r2SCAN run on RuIr2O6 (P42/mnm) finished: ΔE_f = -1.0 eV atom⁻¹
r2SCAN run on Sr2CoRh2 (P-3m1, no. 164) finished: largest local moment = 2.06 μB, saturation magnetic polarisation J_s = 0.00 T, spin polarization ratio at the Fermi energy (absolute value) = 0.00 %, energy by which FM order is favored over the best competing order = -16 meV per magnetic atom
r2SCAN run on BaSr2Be6Al3As9 (P63, no. 173) finished: ρ = 4.30 g/cm³, signed distance to the hull of all other phases (positive above) = 107 meV atom⁻¹, cohesive energy = 3.71 eV atom⁻¹
r2SCAN+rVV10 run on BiNbO5 (P-1, no. 2) finished: net magnetization = 0.0 Bohr magnetons per atom
HSE06 run on ordered Hg0.5Zn0.5Se (I-42d, no. 122) finished: calculated bandgap = 1.0 eV
HSE06 run on Cu2RhIrRe2S8 (P-1, no. 2) finished: ΔE_f = -0.5 eV atom⁻¹
r2SCAN+rVV10 run on CuZn2AlTe4 (I-42m, no. 121) finished: net magnetization = 0.0 Bohr magnetons per atom
r2SCAN+rVV10 run on ZnGeSiO5 (P21, no. 4) finished: ρ = 3.84 g/cm³, signed distance to the hull of all other phases (positive above) = 69 meV atom⁻¹, cohesive energy = 5.33 eV atom⁻¹
r2SCAN run on rutile MgF2 (P42/mnm) finished: volume = 11 Å3/atom [experiment: volume = 10.73 Å³/atom (diffraction)]
r2SCAN run on TaMn7Ni8Sb8 (F-43m, no. 216) finished: volume = 17 Å3/atom
r2SCAN run on Ti3N (R-3) finished: ΔE_f = -1.1 eV atom⁻¹
r2SCAN run on BaSr6Ga4HfTa4O24 (P1, no. 1) finished: volume = 13 Å3/atom
HSE06+D3 run on Ag2RhSiSe5 (P-1, no. 2) finished: ΔE_f = -0.4 eV atom⁻¹
PBEsol run on La2Mn3Pd9P4Te3 (P-6) finished: ΔE_f = -0.6 eV atom⁻¹
r2SCAN run on AlV8N9 (R-3m, no. 166) finished: incompressibility = 346 GPa
r2SCAN+rVV10 run on Bi2WTe5 (P3) (remark: the magnetic order is undecided) finished: net magnetization = 0.0 Bohr magnetons per atom
r2SCAN run on ordered In0.5Al0.5N (Pna21, no. 33) finished: ρ = 5.54 g/cm³, cohesive energy = 4.74 eV atom⁻¹
r2SCAN+rVV10 run on ordered NiSe0.5S0.5 (R-3m, no. 166) finished: ΔE_f = -0.4 eV atom⁻¹
r2SCAN+rVV10 run on PtZrIrS5 (P3m1, no. 156) finished: net magnetization = 0.0 Bohr magnetons per atom
r2SCAN run on MnPt4Ag (P4/mmm), (112) surface finished: surface energy γ = 1.7 J/m2
PBEsol run on Ti3BO (132) surface (Cmcm, no. 63) finished: surface energy γ = 2.5 J/m2
r2SCAN+U+rVV10 run on ordered MoOBr0.5Cl2.5 (P21, no. 4) finished: volume = 24 Å3/atom
r2SCAN+rVV10 run on Ag2Be2SnS5 (Cc, no. 9) finished: ΔE_f = -0.6 eV atom⁻¹
r2SCAN run on SrScAlTiO6 (P21, no. 4) finished: ρ = 4.76 g/cm³, signed distance to the hull of all other phases (positive above) = 100 meV atom⁻¹, cohesive energy = 6.52 eV atom⁻¹
r2SCAN run on GeWO4 (Pnna, no. 52) finished: volume = 13 Å3/atom
r2SCAN run on Ti15TaN16S8 (P3m1, no. 156) finished: ρ = 4.72 g/cm³, signed distance to the hull of all other phases (positive above) = 33 meV atom⁻¹, cohesive energy = 6.06 eV atom⁻¹, DOS at the Fermi level = 0.10 per eV per atom
r2SCAN+rVV10 run on Ca2ZrS4 (111) surface (Pbam, no. 55) finished: IP = 5.6 eV
r2SCAN run on cubic cadmium indium sulfide finished: ΔE_f = -0.8 eV atom⁻¹
r2SCAN+U+rVV10 run on CuPdO2 (Pmna, no. 53) finished: ρ = 7.31 g/cm³, signed distance to the hull of all other phases (positive above) = -36 meV atom⁻¹
r2SCAN run on ScAg2Sn (P3m1) finished: ρ = 7.69 g/cm³, signed distance to the hull of all other phases (positive above) = 21 meV atom⁻¹, cohesive energy = 3.61 eV atom⁻¹, DOS at the Fermi level = 0.24 per eV per atom
r2SCAN+U+rVV10 run on Cu2Cr3F21 (P-1, no. 2) finished: incompressibility = 16 GPa
r2SCAN run on YAl4N5 (Cmc21, no. 36) finished: ΔE_f = -1.6 eV atom⁻¹